First-principles data

cubic sodium lanthanum titanate (NaLaTi2O6) (space group Fm-3m, No. 225) by hybrid DFT (HSE06) => computed smallest direct gap 3.217 eV
GeBi2Te4, two-dimensional structure by DFT (PBE) => computed smallest direct gap 0.606 eV
cubic Ge5C3 (space group P-43m, No. 215), +2% uniaxial strain along [001] by B3LYP => computed smallest direct gap 0.545 eV
orthorhombic scandium indium aluminum nitride (Sc2InAl3N6) (space group Amm2, No. 38), -1% biaxial strain in the (001) plane by DFT (PBE) => computed smallest direct gap 0.936 eV
monoclinic indium scandium nitride (InScN2) (space group Cm, No. 8), on the lattice of InGaN2 by r2SCAN0 => computed smallest direct gap 4.091 eV
SnGeS2Se2, sheet by hybrid DFT (HSE06) => computed smallest direct gap 1.198 eV
rhombohedral Li2GeTeO6 (space group R3, No. 146), +2% biaxial strain in the (0001) plane by HSEsol => computed smallest direct gap 2.988 eV [expt.: unstrained Li2GeTeO6 (R3): band gap = 4.65 eV (powder, diffuse reflectance)]
rhombohedral CuAlC2O6 (space group R-3, No. 148) by WC => computed smallest direct gap 1.318 eV
monoclinic InAl5PAs5 (space group Cm, No. 8) by HSE06@PBE => computed smallest direct gap 2.191 eV
trigonal magnesium zinc selenide (MgZnSe2) (space group P3m1, No. 156) by GW (G₀W₀@PBE) => computed smallest direct gap 2.882 eV
anatase hafnia by DFT (r2SCAN) => computed smallest direct gap 5.323 eV [expt.: HfO2 (phase not stated): smallest direct gap = 5.9 eV]
tetragonal yttrium scandium indium nitride (YSc2InN4) (space group I-4m2, No. 119), +2% biaxial strain in the (001) plane by hybrid DFT (HSE06) => computed smallest direct gap 1.873 eV